At the HSE level, thallium copper hafnium selenide (TlCuHfSe₃) (Cmcm) shows a calculated least direct gap of 1.28 eV. At the HSE level, thallium tantalum oxide (Tl₃TaO₄) (Pmn2₁) shows a formation energy of -1.62 eV per atom. At the GGA-PBE level, the V-Al-Sn compound V₈AlSn (R3̄m) shows a density of 6.38 g/cm³, an energy above competing phases of 19 meV/atom, a cohesive energy of 5.03 eV/atom and a states at Fermi level of 1.07 per eV per atom. According to GGA-PBE, silver hafnium fluoride (Ag₂HfF₆) (P3̄m1) has a volume of 16.2 Å³ per atom. According to r²SCAN+D4, (SBrF₂)(AsF₆) (P2₁) (anion: F) has an energy of hydrolysis to HF of -0.88 eV per H₂O. According to GGA-PBE, the Ti-Ta-Ru compound Ti₃Ta₄Ru₇ (R3̄m) has a bulk modulus of 237 GPa. According to r²SCAN, the Y-Au-In compound Y₂Au₅In (P4/mmm) has a density of 12.93 g/cm³, a cohesive energy of 4.20 eV/atom and a states at Fermi level of 0.44 per eV per atom. At the GGA-PBE level, TiRuSi (Ima2) shows a magnetic moment of 0.00 μB per atom. According to r²SCAN, SrMnGe (P4/nmm) has a shear modulus of 36 GPa and a Young's modulus of 86 GPa. According to r²SCAN+U, La2RuVO6 (P21/c) has a formation energy of -2.88 eV per atom. According to r²SCAN, thallium oxide (Tl₂O₃) (R3̄m) has a volume of 14.8 Å³ per atom. In experiments on Tl2O3 (Ia-3), the volume is 14.65 Å³/atom (diffraction). According to r²SCAN+rVV10, potassium platinum bromide (KPt₃Br₇) (R3) has a magnetic moment of 0.00 μB per atom. At the r²SCAN level, Bi₄Si₃O₁₂ (I4̄3m) shows a magnetic moment of 0.00 μB per atom. According to r²SCANh, FeO (C2/c) has a formation energy of -1.46 eV per atom. Experimentally, FeO (Fm-3m) has a formation enthalpy of -272 kJ/mol (powder, tabulated thermochemical value). At the HSE level, HfMoO4(TeO3) (P-3) shows a calculated least direct gap of 5.14 eV. At the r²SCAN level, Sc6CoBi2 (P-62m) shows a magnetic moment of 0.36 μB per atom. According to GGA-PBE, lanthanum vanadium nitride (La₃V₂N₆) (I4/mmm) has a volume of 13.9 Å³ per atom. Experimentally, La3V2N6 (I4/mmm) has a volume of 14.01 Å³/atom (diffraction). According to r²SCAN, LiNi3O6 (R3) has a formation energy of -1.15 eV per atom. At the r²SCAN level, yttrium chromium fluoride (YCrF₆) (R3̄) shows a magnetic moment of 0.00 μB per atom. According to r²SCAN+rVV10, cesium gold chromium bromide (Cs₂AuCrBr₆) (I4/mmm) has a volume of 30.5 Å³ per atom. According to HSE, Mg2TaN3 (Cmc21) has a formation energy of -1.12 eV per atom. According to r²SCAN, Cs2Mn3FeSb4 (Cmme) has a formation energy of -0.36 eV per atom. According to r²SCAN+U+rVV10, potassium manganese oxide (KMnO₂) (Pmc2₁) has a lead of parallel spins over the best other order of -49 meV per magnetic atom. According to r²SCAN, sodium manganese arsenide (NaMnAs) (P4/nmm) has a spin polarisation of a current along its best direction of 0.0 %, a largest altermagnetic splitting of 0.00 eV and a mean altermagnetic splitting of 0.000 eV. At the GGA-PBE level, niobium nickel silicide (Nb₄NiSi) (P4/mcc) shows a formation energy of -0.38 eV per atom. According to r²SCAN, lead tungsten oxide (PbW₃O₉) (Cmcm) has a density of 8.28 g/cm³, an energy above competing phases of 15 meV/atom, a cohesive energy of 6.18 eV/atom and a states at Fermi level of 0.18 per eV per atom. At the a study of an altermagnet's splitting in HSE06 (with r²SCAN's k-mesh correction) level, chromium technetium fluoride (CrTcF₈) (C2/c) shows a mean altermagnetic splitting in HSE06 of 0.029 eV. According to r²SCAN+U, SrMoO3 (P21/m) has a largest atomic moment of 1.04 μB, a magnetisation of 0.00 T and a lead of parallel spins over the best other order of -100 meV per magnetic atom. At the GGA-PBE level, La3Al4B12 (P4/mmm) shows a shear modulus of 77 GPa and a Young's modulus of 193 GPa. According to r²SCAN+rVV10 fit to orders, mean field, Ni(OH)₂ (P3̄m1) (transition: Néel) has a mean-field Néel temperature by the fit to orders of 34 K. At the GGA-PBE level, chalcopyrite ZnSiP2 (I-42d) shows a density of 3.34 g/cm³, an energy above competing phases of -131 meV/atom and a cohesive energy of 3.49 eV/atom. In experiments on it, the density is 3.39 g/cm³ (X-ray). At the r²SCAN level, potassium strontium ruthenium oxide (KSrRuO₄) (Cmcm) shows a largest atomic moment of 1.34 μB, a magnetisation of 0.00 T and a lead of parallel spins over the best other order of -112 meV per magnetic atom.